| crystal | space group | case | expt. | theory | remark | result |
|---|---|---|---|---|---|---|
| Ba$_2$HfPbO$_6$ | No. 123 | -1.2% uniaxial strain along [001] | - | PBE | - | calculated E$_{gap}$ 0.43 eV |
| TbAg2Ga | Fm-3m | - | - | LAK | - | DOS within ~0.2 eV of E$_F$ 0.295 states/eV per atom; average Fermi velocity 7.034 10⁵ m/s; electron spin polarization in an energy window around E$_F$ -12.34 %; maximum local spin moment 5.824 μ_B |
| PbPTe$_3$ | No. 14 | - | - | PET-OMat-S (machine-learned potential) | - | E$_f$ -0.12 eV/atom |
| SnC | P63mc | -2.4% uniaxial strain along [1-100] | - | PBEsol | - | E$_{strain}$ 7.013 meV/atom; uniaxial stress σ (positive in tension) -5.666 GPa |
| Fe$_5$B$_2$Ge | No. 140 | on the lattice of Fe5B2Si | - | PBEsol | - | DOS within ~0.4 eV of E$_F$ 0.912 states/eV per atom; electron spin polarization in an energy window around E$_F$ -41.68 %; maximum local spin moment 2.046 μ_B |
| Al$_3$P$_2$As | No. 156 | +2.25% biaxial strain in the (10-10) plane | - | PBEsol | - | lattice constant c 9.813 Å; crystallographic density D$_x$ 2.755 g/cm3; mean nearest-neighbour (NN) spacing 2.402 Å; minimum distance from P to its nearest neighbors 2.392 Å; d$_{max}$ from P to its first coordination shell 2.414 Å; out-of-plane strain ε$_⊥$ for the (10$\bar{1}$0) orientation -1.508 % |
| NdAlGe | I41md | +2.4% biaxial strain in the (001) plane | unstrained NdAlGe (noncentrosymmetric tetragonal I4_1md, I41md): ordered moment = 3 μB (single crystal, for Nd, 1.5 K, neutron diffraction refinement) | WC | - | DOS within ~0.2 eV of E$_F$ 5.173 states/eV per atom; electron spin polarization in an energy window around E$_F$ 94.12 %; maximum local spin moment 3.279 μ_B |
| LuY$_2$Ni$_3$Sb$_3$ | No. 156 | +1% uniaxial strain along [11-20] | - | PBE | - | average lateral strain -0.249 % |
| GeSiC$_2$ | No. 115 | - | - | GW (G₀W₀@PBE) | - | calculated E$_{gap}$ 2.21 eV |
| VNbN$_2$ | No. 194 | - | - | PET-OMat-S (machine-learned potential) | - | lowest q = 0 optical phonon frequency ν$_{opt}$ (minus sign if imaginary) 126.0 1/cm |
| TlAgSe | No. 123 | at 15 GPa | TlAgSe (TiNiSi type, Pnma) at ambient pressure: density = 8.93 g/cm³ (X-ray diffraction) | PBEsol | - | cell parameter a 3.497 Å; lattice constant c 5.460 Å; crystallographic density D$_x$ 9.730 g/cm3; mean nearest-neighbour (NN) spacing 2.558 Å |
| Pb3SeTe2 | C2/m | - | - | LDA | doubtful: it includes the strain energy of another functional's geometry | E$_f$ -0.38 eV/atom |
| bcc Fe | Im-3m | - | ordered moment = 2.2 μB (for Fe, neutron scattering) | PW91 | - | DOS within ~0.2 eV of E$_F$ 0.990 states/eV per atom; average Fermi velocity 3.962 10⁵ m/s; electron spin polarization in an energy window around E$_F$ 45.08 %; maximum local spin moment 2.155 μ_B |
| Ga$_2$PSb | No. 115 | - | - | LDA | - | cell volume per atom 23.5 A^3/atom |
| AgHgIn$_6$ | No. 187 | - | - | PBE | without LO-TO splitting | maximum zone-center phonon frequency (no LO-TO splitting) 117 1/cm |
| MgZnO$_2$ | No. 123 | - | - | LDA | - | crystallographic density D$_x$ 5.469 g/cm3; mean nearest-neighbour (NN) spacing 2.095 Å |